TiSiC2 (space group P-6m2, No. 187) was studied in r2SCAN+rVV10, where its bulk modulus B_0 equals 167 GPa.

Within GFN1-xTB (tight binding), Sn5Si (space group P-3m1) is found to have a bulk modulus B_0 of 58 GPa.

SnGeTiSiO8 (space group Imm2, No. 44) was studied in SevenNet-l3i5 (machine-learned potential), where its bulk modulus B_0 equals 214 GPa.

Mo4Se5Te3 (space group Pm, No. 6) was studied in PBE+D3(BJ), where its bulk modulus B_0 equals 51 GPa.

Within PET-OMat-S (machine-learned potential), Mn2PCl (space group P3m1) (remark: not the ground state; doubtful: it relaxed to a cell whose proportions differ from the given one's by over 8%) is found to have a bulk modulus B_0 of 22 GPa.

rhombohedral KNbO3 was studied in MACE-MPA-0 (machine-learned potential), where its bulk modulus B_0 equals 95 GPa. In the lab, KNbO3 (orthorhombic, Amm2) shows a bulk modulus of 143 GPa (300 K, isothermal, Murnaghan fit to 12 GPa, high-pressure X-ray diffraction).

Within SevenNet-l3i5 (machine-learned potential), WTaGeSi3 (space group P4mm, No. 99) is found to have a bulk modulus B_0 of 200 GPa.

Within PBEsol, Cu3In (space group Pm-3m, No. 221) is found to have a bulk modulus B_0 of 132 GPa.

Within MACE-MPA-0 (machine-learned potential), MgZn5S5Te (space group P3m1, No. 156) is found to have a bulk modulus B_0 of 57 GPa.

Zr3Co3GeSi2 (space group P-62m) was studied in SevenNet-0 (machine-learned potential), where its bulk modulus B_0 equals 156 GPa.

FeCo2Pt (space group Pmm2) was studied in EAM (force field), where its bulk modulus B_0 equals 203 GPa.

Co3PtSi4 (space group R3, No. 146) was studied in GFN1-xTB (tight binding), where its bulk modulus B_0 equals 146 GPa.

Ti5RhAl10 (space group P4mm, No. 99) was studied in PET-OMat-S (machine-learned potential), where its bulk modulus B_0 equals 112 GPa.

Within PBE, YSi2NbO8 (space group I-4m2) is found to have a bulk modulus B_0 of 191 GPa.

Within PET-OMat-S (machine-learned potential), PrMnO2S (space group P4/mmm, No. 123) is found to have a bulk modulus B_0 of 120 GPa.

InAlO3 (space group R-3c, No. 167) was studied in MACE-MPA-0+D3(BJ) (machine-learned potential), where its bulk modulus B_0 equals 189 GPa.

Within PBEsol, YSc2GaN4 (space group I4/mmm, No. 139) is found to have a bulk modulus B_0 of 195 GPa.

Ga2AlAsSb2 (space group Imm2, No. 44) was studied in PET-OMat-S (machine-learned potential), where its bulk modulus B_0 equals 50 GPa.

Hf2Ti5N7 (space group C2/m, No. 12) (C2/m order with 52% unlike pairs) was studied in GFN1-xTB (tight binding), where its bulk modulus B_0 equals 216 GPa.

Within EAM (force field), Fe2Co3Pt3 (space group P4mm, No. 99) is found to have a bulk modulus B_0 of 195 GPa.

RbLiS (space group P63/mmc) was studied in PBE, where its bulk modulus B_0 equals 26 GPa.

wurtzite GaAs (space group P63mc, No. 186) was studied in PET-MAD-S 1.6+D3(BJ) (machine-learned potential), where its bulk modulus B_0 equals 66 GPa. Experimentally, GaAs (zincblende, F-43m) has a bulk modulus of 74.8 GPa.

Within PET-OMat-S (machine-learned potential), MnCrP8 (space group C2, No. 5) is found to have a bulk modulus B_0 of 124 GPa.

B1 CrN was studied in PBE (remark: not the ground state), where its bulk modulus B_0 equals 198 GPa. Experimentally, CrN (Fm-3m) has a bulk modulus of 257 GPa (powder, 300 K, synchrotron X-ray diffraction in a large-volume press).

Within PET-OMat-S (machine-learned potential), MoCo2 (space group Fd-3m, No. 227) is found to have a bulk modulus B_0 of 199 GPa.

Within MACE-MPA-0+D3(BJ) (machine-learned potential), Pb2LaTaO6 (space group C2/m) is found to have a bulk modulus B_0 of 123 GPa.

Within GFN1-xTB (tight binding), 2H-WS2 (space group P63/mmc, No. 194) (remark: doubtful: it relaxed to a cell whose proportions differ from the given one's by over 8%) is found to have a bulk modulus B_0 of 63 GPa. Experiment gives it a bulk modulus of 61 GPa.

CrMnSi2 (space group Pmn21) was studied in PET-OMat-S (machine-learned potential), where its bulk modulus B_0 equals 163 GPa.

Na3Cl2Br (space group P-6m2) was studied in PBEsol, where its bulk modulus B_0 equals 24 GPa.

KSbS2 (space group R-3m) (on the lattice of KYS2) was studied in PBE, where its bulk modulus B_0 equals 43 GPa.

Within GFN1-xTB (tight binding), InAl2P3 (space group I-4m2) is found to have a bulk modulus B_0 of 70 GPa.

V2Si3Ge (space group Amm2) was studied in PET-OMAD-S (machine-learned potential), where its bulk modulus B_0 equals 167 GPa.